Calculated properties

Within r2SCAN+D3(BJ)-ATM, K2TaNbO6 (Cm) (+1% uniaxial strain along [001]) is found to have an electron band mass of 0.65 m₀.
M'-lutetium tantalate (#13) (biaxially strained by -1% in the (100) plane) was studied in BEEF-vdW, where its electron band mass equals 2.04 m₀.
Within MS-B86bl, K2MgPbI6 (Fm-3m) is found to have an electron band mass of 0.27 m₀.
Within AM05, LiAg2SbSe4 (P-42m) is found to have an electron band mass of 0.74 m₀.
Within LDA, Ag3 Cl1 I2 (#44) is found to have an electron band mass of 0.16 m₀.
C4H12F4O2Se2Sn2 (P-1) (at 1.5 GPa) was studied in rVV10, where its electron band mass equals 1.35 m₀.
Within GLLB-SC, Rb2ZnSnTe4 (I-42m) (-1.5% uniaxial strain along [001], other dimensions held) is found to have an electron band mass of 0.35 m₀.
Within LDA, Al3 Ga2 N1 P4 (#160) (remark: doubtful: the gap is so narrow that the bands may be inverted) is found to have an electron band mass of 0.14 m₀.
Within r2SCAN, Cd1 Cs1 F6 Sc1 (#149) is found to have an electron band mass of 0.69 m₀.
Within r2SCAN, Cs2 I5 Sc1 (#123) (uniaxial [001] strain of +1.5%, laterally clamped) (remark: doubtful) is found to have an electron band mass of 2.78 m₀.
Within HSE06, B1 In1 Na2 O4 (#82) is found to have an electron band mass of 0.43 m₀.
Cr2 K1 O8 Rb1 Sr1 (#160) (+4.5% (0001) biaxial strain, out-of-plane dimension fixed) was studied in r2SCAN+rVV10, where its electron band mass equals 3.07 m₀.
KRb3Li4Te4 (I4mm) (-1.5% biaxial strain in the (001) plane, other dimensions held) was studied in LDA, where its electron band mass equals 0.23 m₀.
Within PBEsol+D3, Na3Cl2Br (P-3m1) is found to have an electron band mass of 0.36 m₀.
Within HSE06, ilmenite-type magnesium metagermanate (uniaxial [1-100] strain of -1.5%, laterally clamped) is found to have an electron band mass of 0.35 m₀.
Within r2SCAN, Ba1 O3 Pd1 (#186) is found to have an electron band mass of 1.46 m₀.
α-cristobalite germanium dioxide (#92) was studied in HSE06, where its electron band mass equals 0.44 m₀.
In experiments on In0.5Ga0.5P (alloy, F-43m), the electron mass is 0.092 m_e (film, optically detected cyclotron resonance). CuAu-type In0.5Ga0.5P (biaxially strained by +2.4% in the (001) plane) was studied in LDA, where its electron band mass equals 0.06 m₀.
tetragonal zirconia was studied in HSE06, where its electron band mass equals 0.79 m₀.
Within r2SCAN+rVV10, C2H7N3Se2 (#2) is found to have an electron band mass of 1.43 m₀.
C14H16N2S6 (P-1) (at 4 GPa) was studied in HISS, where its electron band mass equals 1.28 m₀.
Cd2 Cs2 Cu2 S1 Se3 (#8) (+1.5% [100] uniaxial strain) was studied in HSE06, where its electron band mass equals 0.29 m₀.
Pd2 Si2 Ti1 Zr1 (#160) (biaxially strained by +1.6% in the (11-20) plane) was studied in AM05 (remark: doubtful), where its electron band mass equals 1.00 m₀.
Within PBEsol, cesium hexafluoromanganate(IV) (Cs2MnF6) (#164) (remark: doubtful) is found to have an electron band mass of 9.08 m₀.
Bi1 La1 O6 Sn2 (#148) was studied in LAK, where its electron band mass equals 0.82 m₀.
Within PBEsol, Ge1 Li2 S4 Zn1 (#31) is found to have an electron band mass of 0.30 m₀.
SnSi5N8 (Pm) was studied in GFN1-xTB (tight binding) (remark: doubtful), where its electron band mass equals 1.20 m₀.
Hf1 Lu2 O6 Sr1 (#148) was studied in LAK, where its electron band mass equals 0.45 m₀.
Fe1 Hf2 P2 Pd1 (#115) was studied in LDA, where its electron band mass equals 0.34 m₀.
C22H32Se4 (P-1) was studied in PBEsol+D3 (remark: doubtful), where its electron band mass equals 6.76 m₀.
Co2 Ga1 Nb2 P1 (#122) was studied in r2SCAN, where its electron band mass equals 0.96 m₀.
Within PBEsol, N2 Se2 Sr5 (#12) (external pressure of 2 GPa) is found to have an electron band mass of 0.24 m₀.